DFT results

Within DFT-r2SCAN, Cd2STe [P3m1] is found to have a mean atomic volume of 30 Å³ per atom.
Within SevenNet-l3i5+D3(BJ) (machine-learned potential), Al3P2As [P3m1, No. 156] (uniaxially strained by +1% along [0001], zero transverse strain) is found to have a strain energy E_s of 1.022 meV/atom and a σ (uniaxial, tension positive) of 1.548 GPa.
Co6Pd [P-3m1, No. 164] (biaxially strained by +1.5% in the (0001) plane) was studied in DFT-PBEsol, where its largest local spin magnetic moment μ_spin equals 1.736 μB, its strain energy E_s equals 6.989 meV/atom and its mean in-plane normal stress in the tension-positive convention equals 6.462 GPa.
Experiment gives PtSn (P63/mmc) a volume of 19.91 Å³/atom (diffraction). Within PET-OMAD-S (machine-learned potential), NiAs-type PtSn is found to have a mean atomic volume of 20 Å³ per atom.
Within PBE0@PBE, ordered Sn0.125Si0.375Ge0.5 [Pmm2, No. 25] (biaxially strained by -1% in the (001) plane) is found to have a calculated E_g of 1.3 eV.
Mg6ZnO7 [R-3m, No. 166] was studied in DFT-r2SCAN, where its electron effective mass equals 0.48 m_0.
TaNbSb2 [Imm2] was studied in DFT-r2SCAN, where its wavenumber of the lowest-lying optical phonon at the Brillouin zone centre (negative if imaginary) equals 102.2 cm-1.
Within DFT-PBEsol, PdPt3SiGe3 [Pm, No. 6] is found to have a Pt-site bond distance averaged over the first neighbor shell of 2.673 Å.
Within DFT-PBE, an isolated sheet of NbS2 (strained -3% along both in-plane axes) is found to have an electronic DOS in a window of about ±0.2 eV centered on the Fermi energy of 0.615 states/eV per atom.
Within MS2, PtCu [Pm-3m, No. 221] is found to have a mean atomic volume of 13 Å³ per atom.
Li5NCl2 [R-3m] (+1.5% uniaxial strain along [1-100], other dimensions held) was studied in DFT-r2SCAN, where its wavenumber of the lowest-lying optical phonon at the Brillouin zone centre (negative if imaginary) equals 101.3 cm-1, its mean electronic dielectric constant ε_∞ equals 3.374 and its isotropically averaged refractive index n(λ → ∞) equals 1.837.
Cd3Sn5Se8 [Fmm2, No. 42] was studied in DFT-PBE (remark: doubtful: it includes the strain energy of another functional's geometry), where its enthalpy of formation equals -0.3 eV per atom.
Within MACE-MPA-0 (machine-learned potential), MgCu4O5 [I-4, No. 82] is found to have a compression modulus of 104 GPa.
Within DFT-PBEsol, an isolated sheet of ordered W0.5Mo0.5O3 (remark: doubtful) is found to have an electron affinity χ of 8.6 eV.
Within DFT-PBEsol, ordered Ta0.5Nb0.5Co3 [P-6m2, No. 187] (biaxially strained by -2.4% in the (0001) plane) is found to have an ε_⊥ (normal to the (0001) plane) of 1.497 %.
An isolated sheet of As2Se3 (in the unit cell of As2S3) was studied in DFT-PBEsol, where its electron affinity χ equals 3.8 eV.
TlCu4Se3 [P4/mmm, No. 123] was studied in DFT-PBE, where its mean atomic volume equals 20 Å³ per atom.
ordered In0.25Ga0.75Se [P3m1, No. 156] (+0.75% uniaxial deformation along [11-20]) was studied in PBE+D3(BJ), where its lattice parameter a equals 3.839 Å, its c-axis length equals 16.03 Å, its mass density equals 5.170 g/cm^3, its mean nearest-neighbour (NN) spacing equals 2.517 Å, its distance from selenium to the closest atom in its first coordination shell equals 2.497 Å and its distance from Se to its farthest first-shell neighbor equals 2.618 Å.
ordered W0.5Mo0.5 [Cmme, No. 67] (biaxially strained by +0.8% in the (001) plane) was studied in DFT-PBEsol, where its wavenumber of the lowest-lying optical phonon at the Brillouin zone centre (negative if imaginary) equals 105.6 cm-1.
Co3PdSi4 [R3, No. 146] was studied in DFT (LDA), where its electronic DOS in a window of about ±0.2 eV centered on the Fermi energy equals 0.409 states/eV per atom.
Within SevenNet-l3i5 (machine-learned potential), Ni9GaAl2 [P4/mmm, No. 123] is found to have a wavenumber of the lowest-lying optical phonon at the Brillouin zone centre (negative if imaginary) of 98.98 cm-1.
Sn2P [I41/amd] (+2.25% biaxial strain in the (001) plane) was studied in DFT-PBE, where its electronic DOS in a window of about ±0.2 eV centered on the Fermi energy equals 0.416 states/eV per atom, its strain energy E_s equals 8.425 meV/atom and its mean in-plane normal stress in the tension-positive convention equals 2.255 GPa.
Within optB88-vdW, Y4AgHg2In [R-3m] (+1.12% shear strain between [0001] and [11-20]) is found to have an electronic DOS in a window of about ±0.2 eV centered on the Fermi energy of 1.072 states/eV per atom.
ordered Sc0.5In0.5N [C2/m, No. 12] (biaxially strained by +2.25% in the (001) plane) was studied in DFT (LDA), where its mean in-plane normal stress in the tension-positive convention equals 9.135 GPa.